PBE gives W_Nb in NbTaC2 [P-6m2] (1-in-8 replacement) a density of states within about 0.4 eV of the Fermi level of 0.407 states/eV per atom.
SevenNet-0 (machine-learned potential) gives delafossite CuLaO2 a volume of 18.3 Å³ per atom. Experimentally, it has a volume of 18.10 Å³/atom (diffraction).
r2SCAN+rVV10+SOC gives a sheet of B2CTe [R3m] (1 layer) a density of states within about 0.2 eV of the Fermi level of 0.162 states/eV per atom.
optB86b-vdW gives a sheet of Si4H an electron affinity of 3.91 eV.
optB88-vdW predicts that a (100)-oriented InAg3 surface [C2/m] (d_slab = 15.1 Å) has a work function of 4.27 eV.
PBE gives B_N (site 2 of 2) in β-diniobium nitride (doped with 16.7% boron) a density of states within about 0.4 eV of the Fermi level of 0.419 states/eV per atom.
revPBE+D3 gives a sheet of Ga2Al2Te2SeS (remark: doubtful: it includes the strain energy of another functional's geometry) an energy of formation of -0.47 eV per atom.
vdW-DF-C09 predicts that the (001) surface of RuCo4 [C2/m] (10.5 Å film) has a density of states within about 0.2 eV of the Fermi level of 1.559 states/eV per atom, a spin polarisation near the Fermi level of -27.60 % and a largest spin moment on one atom of 1.561 μB.